Computed values

O₁₅Sr₅Ta₄ (#164), (0001) facet by r²SCAN -> ionization potential 5.27 eV
CdSSe₄Zn₄ (#82), temperature: 600, bands: hse06, carriers: electrons, doping: 19 by r2SCAN's bands fitted to HSE06's (with spin-orbit coupling) -> HSE06 band gap of the underlying bands, including spin–orbit coupling 2.20 eV
AlLiO₄Ti (#95) by r2SCAN+U+rVV10 -> cell volume per atom 9.7 Å³/atom
spinel CoCr2O4 (Fd-3m), temperature: 300 by Boltzmann equation in PET-OMat, on a structure that the potential relaxed and DFT didn't -> mean frequency-normalised phonon linewidth at 300 K from MLIP-based Boltzmann transport 0.53 %, relative coherence contribution to the lattice thermal conductivity at 300 K (BTE, machine-learned potential) 1.52 %, relative weight of the four-phonon channel in the scattering of phonons that carry heat, from MLIP-based Boltzmann transport at 300 K 3.5 %, MFP below which phonons contribute 50% of κ_lat at 300 K (ML potential, BTE) 158.1 nm
Ga₂O₄Sr (#62), (101) facet by r²SCAN -> specific surface energy 1.19 J m⁻²
Ag₂GeMnS₄ (#82) by HSE06, on the structure from r2SCAN -> ε_inf 5.71
Na3ScBr6 (P-31c) by HSE -> cell volume per atom 30.7 Å³/atom [observed: volume = 29.78 Å³/atom (diffraction)]
SnAsTe3 (R3m), wavelength: 633, thickness: 10 by r²SCAN -> CIE 1976 colour parameter b* -6, CIELAB chroma 6, α_sol (flat surface) 35 %, visible light transmission (VLT) at 10 nm film thickness 10 %, bandwidth of hyperbolic dispersion 0.00 eV, reflectance contrast between polarisations at 633 nm 1 points
BiSc₂Te (#194) by r²SCAN -> rigidity modulus 38 GPa, elastic modulus (E) 96 GPa
Li₂SiSrTe₄ (#121) by r²SCAN -> E_form -1.00 eV atom⁻¹
Mg2NCl (R-3m) by r²SCAN -> bulk modulus 89 GPa
CoLaNSi (#129) by r²SCAN -> ρ(300 K) for 8 nm × 8 nm wire (r2SCAN, SOC-corrected where applicable) 61.2 micro-ohm cm, r2SCAN Drude scattering time τ of electrons at 300 K, including any SOC correction 11.4 fs, phonon-limited resistivity at 77 K from the Ziman formula (r2SCAN, including any spin-orbit correction) 3.10 micro-ohm cm, unscreened plasma frequency (r2SCAN, spin-orbit corrected where applicable) 3.42 eV, d ln ρe-ph/dT at T = 300 K (r2SCAN, SOC-corrected where applicable) 0.416 % per K, maximum-to-minimum directional resistivity ratio from r2SCAN with any spin-orbit coupling correction 1.19
LiMgNaS₂ (#156) by PBEsol, with the gap widened to HSE06's -> optical dielectric constant ε∞ with the gap opened to match HSE06 3.6, ε_static (Eg widened to the HSE06 value) 8.1
Tm3Os (Pnma) by r²SCAN -> clean-limit coherence length (r2SCAN) 1510 nm, clean-limit London penetration depth (r2SCAN) 113 nm, λ⟨ω²⟩ (r2SCAN) 43 meV², r2SCAN logarithmically averaged phonon energy ħω_log 8.8 meV
GeMg₂P₄Pb (#82) by r²SCAN -> net magnetic moment μ 0.00 μB/atom
brookite (O₂Ti) by HSE06+D3 -> calculated minimum vertical gap between the valence and conduction bands 3.90 eV, density ρ 4.25 g/cm3, ΔE vs. competing phases -139 meV atom⁻¹ [observed: band gap = 3.2 eV (brookite, direct), density = 4.14 g/cm³ (brookite)]